Computed values

- Ta3Cr5N4 [P4mm], Mo_Cr (site 5 of 5), doped with 20% molybdenum: MS1 (remark: doubtful) electronic density of states near the Fermi level (within about 0.4 eV) 0.426 states/eV per atom, spin polarization near the Fermi level 3.20 %, total magnetic moment per cell 3.93 Bohr magnetons, maximum local spin moment 2.626 Bohr magnetons
- Sc4TiIr5 [P4/mmm]: PBEsol volume per atom 15.9 Å3/atom
- EuRu2As2 [I4/mmm], (101) facet, 3.9 Å thick film: r2SCAN magnetization M 1.33 Bohr magnetons per atom
- WCo2Pt [Cmcm]: r2SCAN (remark: doubtful: a missing or small moment may come from starting with too little spin, or none) formation energy -0.03 eV/atom
- Sc6MnGa5 [Immm], (001) facet, 13.9 Å thick film: r2SCAN avg. NN distance r_NN 2.819 Å, film thickness t from the outermost nuclear positions 11.69 Å, shortest interatomic distance 2.777 Å
- NiPdCuSn [F-43m]: PBEsol electronic density of states near the Fermi level (within about 0.4 eV) 0.513 states/eV per atom, enthalpy of mixing ΔH_mix from the Fm-3m end members Ni2CuSn and Pd2CuSn 39.03 meV/atom
- Au4Cu4Ge [I4/mmm], Ga_Au, 1 out of 12: r2SCAN electronic density of states near the Fermi level (within about 0.4 eV) 0.302 states/eV per atom
- MgSnPAs [Cc], (010) surface, 12.7 Å film: PBEsol CBM depth below vacuum 4.38 eV
- InGa4P4Sb [Imm2]: r2SCAN volume per atom 22.7 Å3/atom
- InSbSSe2, V_Se (q = 0) (next to 3 Sb) in a sheet, cell size N_atoms = 35: SCAN+rVV10 (remark: doubtful) CBM depth below vacuum 4.48 eV
- Sc2SnO2 [I4/mmm], (100) facet, 5.3 Å thick film: HSE06 (remark: doubtful: it includes the strain energy of another functional's geometry) E_surf 1.00 J/m^2
- MgLa4Zn [P4/mmm], Mg_Zn (q = 0), cell size N_atoms = 24: r2SCAN average outward movement of the atoms coordinating the defect site 0.092 Å, maximum displacement of a host atom from its unrelaxed position 0.092 Å
- MgIn5Se8 [I-4m2], V_In (q = 0) (6-fold site), 28-atom host supercell, chemical potentials taken from the elemental phases: HSE06 (remark: doubtful: it includes the strain energy of another functional's geometry) formation enthalpy 2.06 eV
- Ba2La2ZnW2O12 [R-3], Ta substituting for W, 1 in 4: HSE06 calculated largest E_g near the Fermi energy 4.255 eV, total magnetic moment per cell 1 Bohr magnetons, maximum local spin moment 0.183 Bohr magnetons; vs experiment: undoped Ba2La2ZnW2O12 (R-3): band gap = 3.75 eV (powder, diffuse reflectance)
- wurtzite InSb [P6_3mc]: HSE06 calculated largest E_g near the Fermi energy 0.393 eV, calculated ε(lowest unoccupied) − ε(highest occupied) 0.393 eV; vs experiment: InSb (ZnS type, F-43m): band gap = 0.17 eV (298 K)
- PbSnSe2 [P4/nmm], (100) facet, 6.5 Å thick film: HSE06 valence band maximum below the vacuum level 4.51 eV